{"compound": "InAl2P2As", "space_group": "P3m1, #156", "method": "DFT (PBEsol)", "D_calc [g/cc]": 3.702, "mean nearest-neighbor separation [Å]": 2.418, "lattice constant a [Å]": 4.012, "c [Å]": 9.835, "average nearest-neighbor distance at the 4-coordinate Al site [Å]": 2.432}
{"compound": "delafossite silver indium oxide", "system": "+1% equibiaxial strain in (0001)", "method": "HSE06@PBE", "computed Eg (direct) [eV]": 2.555, "experiment": "unstrained AgInO2 (3-layer polytype, R-3m): smallest direct gap 3.0 eV (powder, diffuse reflectance)"}
{"compound": "TaNi2", "space_group": "I4/mmm, #139", "system": "uniaxial [110] strain of +2%", "method": "r2SCAN meta-GGA", "density of states within about 0.2 eV of the Fermi energy [states/eV per atom]": 0.392, "⟨vF⟩ [10⁵ m/s]": 4.513, "ħω_p (directional average) [eV]": 4.283, "product of resistivity and electron mean free path, averaged over directions [10⁻¹⁶ Ω m²]": 13.43}
{"compound": "L12 Au3Cu", "method": "r2SCAN meta-GGA", "cell volume per atom [Å³ per atom]": 16, "experiment": "volume 15.76 Å³/atom (diffraction)"}
{"compound": "GaAl2Sb3", "space_group": "P3m1, #156", "method": "DFT (PBEsol)", "D_calc [g/cc]": 4.650, "mean nearest-neighbor separation [Å]": 2.659, "lattice constant a [Å]": 4.350, "c [Å]": 10.65, "average nearest-neighbor distance at the 4-coordinate Sb site [Å]": 2.664}
{"compound": "CoAgAl2", "space_group": "Fm-3m, #225", "method": "DFT (PBEsol)", "C44 [GPa]": 81.02, "ħω_p (directional average) [eV]": 6.013, "product of resistivity and electron mean free path, averaged over directions [10⁻¹⁶ Ω m²]": 8.351, "Voigt-Reuss-Hill Poisson ratio ν_VRH": 0.358, "speed of sound (longitudinal, polycrystalline) [km s⁻¹]": 5.567, "polycrystalline transverse sound velocity [km s⁻¹]": 2.618}
{"compound": "zinc-blende Si0.5Ge0.5", "system": "-2.4% equibiaxial strain in (001)", "method": "B3LYP", "computed Eg (direct) [eV]": 3.241}
{"compound": "bcc calcium", "method": "DFT (PBE)", "remark": "doubtful: it includes the strain energy of another functional's geometry", "energy relative to fcc [meV per atom]": 16.83}